Computed values

CrZnTe2 in R-3m; DFT (PBEsol) (remark: not the ground state); lattice constant a: 3.940 Å; lattice constant c: 19.94 Å; density: 6.924 g/cm³; mean distance to the nearest neighbour: 2.782 Å
AgAlO2 in P6_3/mmc, (0001) in-plane biaxial strain of +0.5%; DFT (PBEsol); volume: 11.0 Å³ per atom [measured: unstrained AgAlO2 (P63/mmc): volume = 11.09 Å³/atom (diffraction)]
InGaSSe in P3m1, +3.6% (0001) biaxial strain, out-of-plane dimension fixed; DFT (LDA); energy relative to the unstrained cell: 20.12 meV/atom; mean in-plane stress, positive in tension: 3.626 GPa
δ-NbN; DFT (PBEsol); bulk modulus: 336 GPa [measured: bulk modulus = 348 GPa]